1. CuZrTe2 (P3m1): r2SCAN+rVV10 volume per atom 25.3 Å^3/atom
2. NaInSi<sub>2</sub>O<sub>6</sub> clinopyroxene: r2SCAN meta-GGA volume per atom 11.7 Å^3/atom; vs measured: volume 11.59 Å³/atom (diffraction)
3. tetragonal ErCr<sub>4</sub>Ga<sub>4</sub>Al<sub>4</sub> (I4/mmm, tetragonal): r2SCAN meta-GGA volume per atom 15.9 Å^3/atom
4. trigonal LaAlI (P-3m1, trigonal): vdW-DF-cx volume per atom 32.8 Å^3/atom